crystal; space group; system; theory; remark; result; observed
rutile FeF2; P4_2/mnm; -; r2SCAN-L; -; formation enthalpy -2.14 eV per atom; formation enthalpy = -168.7 kcal/mol (298 K)
ZrS3; P2_1/m; -; r2SCAN+D4; the highest of several in any direction; longitudinal-optical (LO) phonon frequency at the Brillouin zone center 541 1/cm; -
Yb; Fm-3m; -; rVV10; -; unit-cell edge length a 5.107 Å; a = 5.46 Å (fcc, 298 K)
Fe2Mo3O8; P6_3mc; -; DFT-LDA; in its own antiferromagnetic order; magnetization M 0.00 μB/atom; -
orthorhombic VIr; -; -; r2SCANh; -; volume 13.6 Å^3/atom; volume = 13.67 Å³/atom (diffraction)
geikielite (MgTiO3); R-3; -; B3LYP; -; bulk elastic modulus 171 GPa; bulk modulus = 161 GPa (single crystal, high-pressure single-crystal X-ray diffraction)
orthorhombic perovskite AgNbO3; Pbcm; -; LAK; -; "unit-cell edge length a 5.679 Å; b lattice parameter 5.751 Å; unit cell dimension c 15.654 Å"; a = 5.546, b = 5.603, c = 15.636 Å (292 K, diffraction, on the paper's own axes)
Zn2MoO4(SeO3); P2_1; -; HSE06 hybrid DFT; -; calculated E_g (direct) 5.38 eV; -
InSb2S4Cl; C2/m; -; vdW-DF-cx; -; volume 23.8 Å^3/atom; volume = 24.32 Å³/atom (293 K, diffraction)
α-MoSi2; -; -; vdW-DF3-opt2; -; formation enthalpy -0.48 eV per atom; formation enthalpy = -130 kJ/mol, or -0.449 eV/atom
ZnIn2Te4; I-4; -; HSE06 hybrid DFT; -; "unit-cell edge length a 6.202 Å; unit cell dimension c 12.493 Å"; a = 6.11, c = 12.22 Å
spinel ZnCr2Se4; -; -; MS2; -; calculated E_g (direct) 0.50 eV; optical gap = 1.28 eV (at room temperature, by optical measurement, on a single crystal)
rock-salt BaO; Fm-3m; geometry: r2SCAN; PBE0; -; calculated band gap E_g 4.05 eV; band gap = 4.0 eV (rocksalt)
Tl3PS4; Pnma; -; optB88-vdW; -; "unit-cell edge length a 8.872 Å; b lattice parameter 10.889 Å; unit cell dimension c 9.094 Å"; a = 8.733, b = 10.849, c = 8.959 Å (diffraction, on the paper's own axes)
galena (PbS); -; -; OFR2; -; "G_iso 32.9 GPa; polycrystalline Young's modulus E 83.8 GPa; effective isotropic Poisson ratio 0.273; elastic tensor component C11 150 GPa; elastic tensor component C12 17.2 GPa; elastic tensor component C13 17.2 GPa"; shear modulus = 32.6 GPa (galena), Young's modulus = 70.2 GPa (300 K, ultrasonic pulse-echo), Poisson's ratio = 0.276 (isotropic average of measured elastic constants), C11 = 124 GPa (300 K), C12 = 28.9 GPa (galena, 298 K)
cubic BaTiO3; -; -; r2SCAN+rVV10; -; "G_iso 122 GPa; polycrystalline Young's modulus E 301 GPa; effective isotropic Poisson ratio 0.230; elastic tensor component C11 327 GPa; elastic tensor component C12 116 GPa; elastic tensor component C13 116 GPa"; "Young's modulus = 120 GPa (cubic, ceramic, above Tc), C11 = 214 GPa (cubic), C12 = 140 GPa (cubic); BaTiO3 (P4mm): Poisson's ratio = 0.325 (298 K); BaTiO3 (tetragonal, P4mm): shear modulus = 67 GPa (293 K, polycrystal average from single-crystal data)"